Na4OBr2 (I4/mmm); DFT-r2SCAN; electronic part of the relative permittivity at the r²SCAN level 2.81
SrNb2O6 (P21/c); DFT-r2SCAN; electronic part of the relative permittivity at the r²SCAN level 4.71
ScSbSe<sub>3</sub> (Pnma); DFT-r2SCAN; electronic part of the relative permittivity at the r²SCAN level 9.47
chalcopyrite AgGaSe<sub>2</sub>; DFT-r2SCAN; electronic part of the relative permittivity at the r²SCAN level 7.75; vs measured: electronic permittivity 6.8 (chalcopyrite)
ordered Mg<sub>0.5</sub>Cd<sub>0.5</sub>SiP<sub>2</sub> (I-4); DFT-r2SCAN; electronic part of the relative permittivity at the r²SCAN level 8.64
CO2 (P42/mnm); DFT-r2SCAN; electronic part of the relative permittivity at the r²SCAN level 2.03
ilmenite-type LiNbO<sub>3</sub> (R-3); DFT-r2SCAN; electronic part of the relative permittivity at the r²SCAN level 4.15; vs measured: LiNbO3 (R3c): electronic permittivity 4.5 (single crystal, at 1060 nm, square of refractive index at 1.06 um)
Li<sub>2</sub>SrSiO<sub>4</sub> (P3<sub>1</sub>21); DFT-r2SCAN; electronic part of the relative permittivity at the r²SCAN level 2.83
ordered Mg<sub>0.5</sub>Hg<sub>0.5</sub>O (R-3m); DFT-r2SCAN; electronic part of the relative permittivity at the r²SCAN level 4.86
Ag<sub>3</sub>BiSe<sub>3</sub> (R3c); DFT-r2SCAN; electronic part of the relative permittivity at the r²SCAN level 11.03
CuBS<sub>2</sub> (I-42d); DFT-r2SCAN; electronic part of the relative permittivity at the r²SCAN level 7.78
La<sub>12</sub>Ga<sub>20</sub>O<sub>47</sub>Se (P1); DFT-r2SCAN; electronic part of the relative permittivity at the r²SCAN level 4.10
SmGeO (R-3m); DFT-r2SCAN; electronic part of the relative permittivity at the r²SCAN level 10.63
SrAlSiN<sub>3</sub> (Cc); DFT-r2SCAN; electronic part of the relative permittivity at the r²SCAN level 4.56
beta-SnSe; DFT-r2SCAN; electronic part of the relative permittivity at the r²SCAN level 21.94; vs measured: SnSe (Pnma): electronic permittivity 16 (single crystal, along c, 295 K, far-infrared reflectance)
BaGeTeO6 (P-6c2); DFT-r2SCAN; electronic part of the relative permittivity at the r²SCAN level 3.26
ordered AgIn<sub>0.5</sub>Ga<sub>0.5</sub>Se<sub>2</sub> (I-4); DFT-r2SCAN; electronic part of the relative permittivity at the r²SCAN level 8.01
NaNbN2 (R-3m); DFT-r2SCAN; electronic part of the relative permittivity at the r²SCAN level 9.21
chalcopyrite ZnSiP<sub>2</sub> (I-42d); DFT-r2SCAN; electronic part of the relative permittivity at the r²SCAN level 9.47; vs measured: electronic permittivity 9.26 (in the basal plane, 300 K, infrared reflectivity)
CdAl<sub>4</sub>As<sub>3</sub>PSe (R3m); DFT-r2SCAN; electronic part of the relative permittivity at the r²SCAN level 7.75
ScIn<sub>3</sub>S<sub>6</sub> (I4<sub>1</sub>/amd); DFT-r2SCAN; electronic part of the relative permittivity at the r²SCAN level 6.44
alpha-P4S3 (Pnma); DFT-r2SCAN; electronic part of the relative permittivity at the r²SCAN level 4.64
ordered CdSiAs<sub>1.5</sub>P<sub>0.5</sub> (C2); DFT-r2SCAN; electronic part of the relative permittivity at the r²SCAN level 10.81
CaLaGa<sub>3</sub>O<sub>7</sub> (P2<sub>1</sub>); DFT-r2SCAN; electronic part of the relative permittivity at the r²SCAN level 3.45